formula; space group; case; theory; remark; result; lab value
α-PbO2-type magnesium difluoride; -; no spin; r²SCAN+rVV10; -; calculated least direct gap 8.26 eV; MgF2 (P42/mnm): optical gap 11.8 eV (single crystal, approximate one-photon absorption edge)
ScMn2Ga2 intermetallic; I4/mmm; -; DFT-r2SCAN; -; "density 5.74 g/cm³; energy above competing phases 40 meV/atom; cohesive energy 3.60 eV/atom; states at Fermi level 0.53 per eV per atom"; -
Ag2IrGa intermetallic; Amm2; -; DFT-r2SCAN; -; volume 15.8 Å³ per atom; -
copper iron rhodium oxide (Cu5FeRh6O13); P3m1; -; r²SCAN+U; -; "gain of a spin spiral over the lowest collinear order 20.9 meV per magnetic atom; period of the spin spiral 5 Å; angle from collinear of the spiral's nearest spins that turn 60 °; twist of the spin spiral 767 ° per nm"; -
terbium indium antimonide (TbInSb2); P3m1; -; r²SCAN+rVV10; -; "density 6.54 g/cm³; energy above competing phases 238 meV/atom"; -
cesium potassium titanium fluoride (Cs2K3Ti2F13); Cm; -; DFT-r2SCAN; -; calculated band gap 3.23 eV; -
niobium silicide (Nb3Si2); P4/mbm; -; DFT-r2SCAN; -; net magnetic moment 0.00 μB per atom; -
Rb7InGe8Te12; R3; -; r²SCAN+rVV10; -; "density 4.59 g/cm³; energy above competing phases 138 meV/atom; cohesive energy 3.01 eV/atom"; -
scandium silicide (Sc4Si); Cmcm; -; DFT-r2SCAN; the magnetic order is undecided; "largest atomic moment 0.29 μB; magnetisation 0.19 T; size of the spin polarisation at Fermi level 15 %; lead of parallel spins over the best other order 2 meV per magnetic atom"; -
potassium cobalt formate (KCo(HCO2)3); C2/c; -; r²SCAN+U; -; calculated least direct gap 3.64 eV; -
gallium carbide (GaC); C2; -; r²SCAN+rVV10; -; "density 4.85 g/cm³; energy above competing phases 39 meV/atom; cohesive energy 5.33 eV/atom; states at Fermi level 0.13 per eV per atom"; -
ruthenium ditelluride (RuTe2); Pa-3; no spin; r²SCAN+rVV10; -; volume 22.0 Å³ per atom; RuTe2 (Pa-3): volume 21.75 Å³/atom (diffraction)
sodium cobalt tungsten oxide (Na2Co2WO6); R3m; -; r²SCAN+U; -; net magnetic moment 0.00 μB per atom; -
chromium zinc germanide (Cr2ZnGe); I4/mmm; -; DFT-r2SCAN; -; "density 7.00 g/cm³; energy above competing phases 81 meV/atom; cohesive energy 3.05 eV/atom; states at Fermi level 0.47 per eV per atom"; -
AgSbSe; P-3m1; -; r²SCAN+rVV10; -; calculated band gap 0.00 eV; -
AgCu2AsO4; C2/c; -; r²SCAN+rVV10; -; formation energy -0.84 eV per atom; -
potassium gallium telluride (K2Ga2Te3); R32; -; r²SCANh; -; net magnetic moment 0.00 μB per atom; -
YMnAl4 intermetallic; F-43m; -; DFT-r2SCAN; -; "shear modulus 28 GPa; Young's modulus 75 GPa"; -
Mn3PdGa8 intermetallic; P4/mmm; (110) slab; DFT-r2SCAN; -; surface energy 1.07 J/m²; -
Rh2Pd3Bi4 intermetallic; Cmcm; -; r²SCAN+rVV10; -; volume 20.4 Å³ per atom; -
ScCoGa intermetallic; P-62m; -; DFT-r2SCAN; -; bulk modulus 103 GPa; -
sodium chromium nitride (Na2CrN2); Ibam; (010) slab; DFT-PBEsol; -; work function 1.73 eV; -
Hf5CuAs3; P63/mcm; -; DFT-r2SCAN; -; "density 12.36 g/cm³; energy above competing phases 121 meV/atom; cohesive energy 5.68 eV/atom; states at Fermi level 0.42 per eV per atom"; -
zinc hafnium molybdenum oxide (ZnHfMoO6); Pbcn; -; DFT-r2SCAN; -; "density 7.05 g/cm³; energy above competing phases 30 meV/atom; cohesive energy 5.95 eV/atom"; -
iron chromium oxide (Fe2Cr2O9); P-1; -; r²SCAN+U+rVV10; -; calculated least direct gap 2.30 eV; -
cesium silver hafnium fluoride (Cs2Ag3HfF12); C2; -; DFT-r2SCAN; -; volume 19.5 Å³ per atom; -
VMoO5F; Pm; -; r²SCAN+rVV10; -; net magnetic moment 0.00 μB per atom; -
dizirconium carbide (Zr2C); R-3m; no spin; DFT-r2SCAN; -; "density 6.21 g/cm³; cohesive energy 7.05 eV/atom; states at Fermi level 0.525 per eV per atom"; -
ordered Cs0.25Rb0.75Au; R-3m; -; DFT-HSE06; -; calculated band gap 2.58 eV; -
cesium rubidium scandium fluoride (Cs2RbScF6); Fm-3m; -; DFT-r2SCAN; -; formation energy -3.57 eV per atom; -
Sr9La6Al6Re2Tc2O35; C2/m; (20-1) slab; DFT-r2SCAN; -; surface energy 1.66 J/m²; -
technetium iron ruthenium silicide (TcFeRuSi); F-43m; -; DFT-r2SCAN; -; volume 12.7 Å³ per atom; -